γ′-Fe2Ni2N
functional: r2SCAN
average volume per atom: 10.5 Å³/atom

CaDy2Se4 (P2/m, monoclinic)
functional: HSE06 with spin-orbit coupling where it matters, averaged at 300 K, over all directions
remark: without spin-orbit coupling
HSE06 mean hole effective mass mh*: 0.85 m_e

Hf3Ta6Ge2C7 (P3m1, trigonal)
functional: r2SCAN+rVV10
crystallographic density Dx: 13.16 g/cm^3
atomisation energy per atom: 8.10 eV atom⁻¹
density of states at the Fermi level: 0.215 per eV per atom

Ni3ZnAlSi5 (P3m1, trigonal)
functional: r2SCAN
formation enthalpy: -0.19 eV atom⁻¹

BiNb2S4 (C2, monoclinic)
functional: r2SCAN+rVV10
incompressibility: 79 GPa

L12 Ni3Ge (Pm-3m), (111) surface
functional: the study of a molecule's splitting in DFT (r2SCAN, on a path from the gas that only a learned potential relaxed)
remark: on (111)
r²SCAN barrier height Eb for dissociative chemisorption of gaseous H2S: 0.00 eV

TlCa5Co2(SeO3)8 (P2/c, monoclinic)
functional: r2SCAN+U
formation enthalpy: -1.71 eV atom⁻¹

LiAlSn2F12 (R-3, rhombohedral)
functional: r2SCAN
net magnetization: 0.00 μB per atom

Pt7AuSb16 (P-1, triclinic)
functional: r2SCAN+rVV10
crystallographic density Dx: 10.59 g/cm^3
E_hull (compound itself excluded from the hull): 5 meV/atom
atomisation energy per atom: 4.27 eV atom⁻¹
density of states at the Fermi level: 0.20 per eV per atom

TeSeO4 (Ima2, orthorhombic)
functional: r2SCAN
crystallographic density Dx: 4.76 g/cm^3
E_hull (compound itself excluded from the hull): -11 meV/atom
atomisation energy per atom: 3.59 eV atom⁻¹
measured: TeSeO4 (Cc): density 4.927 g/cm³ (X-ray diffraction)

TlIn5GaO9F3 (P1)
functional: an optimally tuned hybrid (PBE-based, with a spin-orbit correction)
computed energy difference ΔEg between the smallest direct and fundamental band gaps using the optimally tuned (OT) hybrid: 0.04 eV

BaCu (P63/mmc, hexagonal)
functional: r2SCAN+rVV10
average volume per atom: 34.8 Å³/atom

InSe2 (C2/m)
functional: HSE06
computed direct band gap: 1.19 eV

Ag2ZrSiO5 (Pnma, orthorhombic), spin-paired calculation
functional: r2SCAN
computed direct band gap: 1.79 eV

Ba2HfTaO6 (Fm-3m)
functional: r2SCAN
average volume per atom: 14.1 Å³/atom

BaSr2O3 (Immm, orthorhombic)
functional: r2SCAN
modulus of elasticity in shear: 49 GPa
Young's modulus (Y): 124 GPa

Hf3O3N2 (Cmc21, orthorhombic), neutral hafnium vacancy
functional: r2SCAN
vacancy-induced change in total magnetic moment: 0.00 μB

Ba4SrH4(CN2)3 (Pba2)
functional: an estimate of Ce³⁺'s light (PBEsol ΔSCF and a learned potential's force constants)
estimated Ce³⁺ Stokes shift: 0.62 eV
estimated spectral width of each of the two luminescence bands of trivalent cerium at 300 K: 385 meV

Ba2GaSbO6 (Fm-3m, cubic)
functional: r2SCAN
incompressibility: 159 GPa

MgIn2AlSb3Te (P1, triclinic)
functional: r2SCAN+rVV10
net magnetization: 0.00 μB per atom

K8Bi7SbO24 (R3, rhombohedral)
functional: the study of doping limits (r2SCAN, against HSE06's band edges)
EC − EF at the n-type doping limit: -1.38 eV

ordered MoSe0.5S1.5(0001) surface (P3m1, trigonal)
functional: r2SCAN+rVV10
remark: from the mean of two unlike faces; about 0.4 eV less on a face of like energy
CBM depth below vacuum (semi-local functional): 4.63 eV
semilocal IP: 5.34 eV

Ni10Co5O16 (C2, monoclinic)
functional: r2SCAN+U
net magnetization: 0.10 μB per atom

pyrochlore Y2Ti2O7 (Fd-3m)
functional: r2SCAN+U
computed VBM–CBM gap: 3.44 eV

Sc2TeS2(011) surface (Immm, orthorhombic)
functional: r2SCAN
valence band maximum below the vacuum level: 5.78 eV

YCuO2 (P63/mmc)
functional: r2SCAN+U
computed direct band gap: 3.50 eV

BiSb3S6 (Pmc21, orthorhombic)
functional: r2SCAN+rVV10
modulus of elasticity in shear: 18 GPa
Young's modulus (Y): 46 GPa

BSb (F-43m)
functional: HSE06
computed VBM–CBM gap: 1.24 eV

RuTe7S4O28 (P1, triclinic)
functional: HSE06
computed VBM–CBM gap: 2.26 eV

Mn2CoAs3(01-13) surface (P-3m1, trigonal)
functional: r2SCAN
electron work function: 4.55 eV

Au7GeTcSb7F48 (P1)
functional: r2SCAN+rVV10
incompressibility: 23 GPa

Y2Si2O7 (C2/m)
functional: r2SCAN+rVV10
crystallographic density Dx: 4.08 g/cm^3
E_hull (compound itself excluded from the hull): 69 meV/atom
atomisation energy per atom: 6.96 eV atom⁻¹
measured: Y2Si2O7 (keiviite, monoclinic, thortveitite group, C2/m): density 4.05 g/cm³